Task: estimate the PBEsol on HSE06 bands + SOC result for GeSi2 (space group I-4m2).
Answer: hole mobility parallel to the applied stress at 300 K 1233 cm²/Vs and mean hole mobility transverse to the applied stress at 300 K 1243 cm²/Vs

Task: estimate the PBEsol result for B2Ga2P3Sb (space group R3m).
Answer: reciprocal of the direction-averaged inverse hole effective mass 0.236 m₀, arithmetic mean of the Voigt and Reuss shear moduli 68.48 GPa, VRH-averaged elastic modulus E 167.3 GPa, second-order elastic constant C11 193.7 GPa and second-order elastic constant C12 51.73 GPa

Task: estimate the r2SCAN result for MnCoIrSn (space group Pmmm) (remark: doubtful: it relaxed to a cell whose proportions differ from the given one's by over 8%).
Answer: cell volume per atom 14.7 Å^3/atom

Q: What does PBEsol give for NaLiCdSiS2Se2 (space group P1) (remark: without LO-TO splitting)?
A: The highest phonon wavenumber at q = 0 (without LO–TO splitting) is 515 1/cm.

Q: What does r²SCAN+D3(BJ) give for AlIn3N5Sc (space group R3m) (+1% uniaxial strain along [1-100])?
A: The E(ε) − E(0) is 0.716 meV/atom and the σ_uniaxial (tensile > 0) is 1.630 GPa.

Task: estimate the HSE06 result for HfO3Sn (space group R-3c).
Answer: reciprocal of the direction-averaged inverse hole effective mass 0.552 m₀

Task: estimate the r2SCAN result for NbPt3Ru6Ta2 (space group C2/m) (at 8 GPa).
Answer: computed VBM–CBM gap 0.00 eV

Q: What does TPSS give for BNiRh2Sc (space group P4/mmm) (+3% biaxial strain in the (110) plane)?
A: The electronic density of states near the Fermi level (within about 0.2 eV) is 0.067 states/eV per atom.

Q: What does r2SCAN give for AgGeHf (space group P-6m2)?
A: The D_calc is 11.17 g/cm3, the ⟨d_NN⟩ is 2.705 Å, the lattice parameter a is 4.428 Å, the lattice constant c is 3.143 Å and the avg. NN distance at the Ge site (3 neighbors) is 2.557 Å.

Task: estimate the r2SCAN result for AlNiRuTi (space group P4mm).
Answer: ΔE_f -0.72 eV/atom

Q: What does r2SCAN give for NbO4Sc (space group C2/m)?
A: The ΔE_f is -3.35 eV/atom.

Q: What does PET-OMat-S (machine-learned potential) give for AlInMn (space group Pmmm)?
A: The arithmetic mean of the Voigt and Reuss shear moduli is 51.27 GPa, the VRH-averaged elastic modulus E is 131.0 GPa, the ν_VRH is 0.278, the longitudinal acoustic velocity (polycrystalline average) is 5.315 km s⁻¹, the S-wave velocity of the polycrystalline material is 2.950 km s⁻¹ and the Debye temperature Θ_D from the average sound velocity is 370.0 K.

Q: What does non-SCC DFTB (tight binding) give for 15R-CSi (+1.6% uniaxial strain along [11-20], other dimensions held)?
A: The softest optical mode frequency at q = 0 (negative if unstable) is 167.8 1/cm.

Q: What does HSE06 give for BiBr6CsNa2 (space group R3) (-1.2% biaxial strain in the (0001) plane)?
A: The computed VBM–CBM gap is 4.49 eV.

Task: estimate the HISS result for Br3F4IRb4 (space group Amm2).
Answer: longitudinal acoustic velocity (polycrystalline average) 2.643 km s⁻¹, S-wave velocity of the polycrystalline material 1.282 km s⁻¹ and Debye temperature Θ_D from the average sound velocity 141.2 K

Task: estimate the HSE06 result for Cd3Zn3S2Te4 (space group Cm) (+0.5% biaxial strain in the (001) plane).
Answer: computed VBM–CBM gap 1.05 eV

Q: What does PBEsol give for AgAuV10 (space group C2/m)?
A: The electronic density of states near the Fermi level (within about 0.4 eV) is 1.196 states/eV per atom, the arithmetic mean of the Voigt and Reuss shear moduli is 65.58 GPa, the VRH-averaged elastic modulus E is 176.9 GPa, the ν_VRH is 0.349, the longitudinal acoustic velocity (polycrystalline average) is 5.841 km s⁻¹ and the S-wave velocity of the polycrystalline material is 2.812 km s⁻¹.

Task: estimate the optB88-vdW result for N2NbY (space group R-3m).
Answer: ΔE_f -1.66 eV/atom

Task: estimate the vdW-DF3-opt2 result for Br6CsInSr (space group P312).
Answer: computed minimum direct band gap 2.670 eV

Experiment gives NV3 (phase not stated) a band gap of 0 eV (metallic, no gap).
Q: What does rMS-RPBEl give for NV3 (space group P6322)?
A: The computed VBM–CBM gap is 0.00 eV.

Task: estimate the PBEsol+DMFT result for spinel GeNi2O4.
Answer: largest screened d-shell local moment in the paramagnetic phase 1.874 Bohr magnetons and largest instantaneous d-electron local moment 1.907 Bohr magnetons

When unstrained O2Si (P3121) is measured, the volume is 12.62 Å³/atom (diffraction).
Q: What does LDA give for O2Si (space group C2) (-0.75% uniaxial strain along [100])?
A: The cell volume per atom is 16.3 Å^3/atom.

Q: What does HSE06 give for NNd3Sr (space group Pm-3m)?
A: The total magnetic moment per atom is 2.35 Bohr magnetons per atom.

Q: What does PET-OMat-S (machine-learned potential) give for FePb2 (space group I4/mcm)?
A: The cell volume per atom is 22.7 Å^3/atom.

Q: What does LDA give for H6IrLiPb (space group F-43m)?
A: The ΔE_f is -0.27 eV/atom.

Q: What does PET-OMat-S (machine-learned potential) give for P2ZnZr6 (space group P-62m)?
A: The arithmetic mean of the Voigt and Reuss shear moduli is 52.49 GPa, the VRH-averaged elastic modulus E is 137.8 GPa, the second-order elastic constant C11 is 193.0 GPa, the second-order elastic constant C12 is 97.88 GPa, the second-order elastic constant C13 is 90.75 GPa and the second-order elastic constant C33 is 161.7 GPa.

Q: What does LDA give for In2GaAsSb2 (space group P-4m2)?
A: The ΔE_f is -0.14 eV/atom.

Task: estimate the LDA result for cubic AgBiCl6Cs2.
Answer: reciprocal of the direction-averaged inverse hole effective mass 0.398 m₀

Q: What does HSE06+D3(BJ) give for AsF4 (space group P1) (at 1.5 GPa) (remark: without LO-TO splitting)?
A: The highest phonon wavenumber at q = 0 (without LO–TO splitting) is 770 1/cm.

Task: estimate the PET-OMat-S (machine-learned potential) result for Ti3Zn (space group P63/mmc).
Answer: cell volume per atom 16.3 Å^3/atom

Q: What does PET-OMAD-S (machine-learned potential) give for In4AlSb5 (space group I-4m2)?
A: The second-order elastic constant C44 is 28.28 GPa, the ν_VRH is 0.291, the calculated Vickers hardness (empirical relation) is 3.164 GPa, the longitudinal acoustic velocity (polycrystalline average) is 3.618 km s⁻¹, the S-wave velocity of the polycrystalline material is 1.962 km s⁻¹ and the Debye temperature Θ_D from the average sound velocity is 202.4 K.

Q: What does MACE-MPA-0 (machine-learned potential) give for VCu3 (space group Pm-3m)?
A: The arithmetic mean of the Voigt and Reuss shear moduli is 43.01 GPa, the VRH-averaged elastic modulus E is 115.6 GPa, the second-order elastic constant C11 is 142.8 GPa, the second-order elastic constant C12 is 113.9 GPa, the second-order elastic constant C44 is 85.76 GPa and the ν_VRH is 0.344.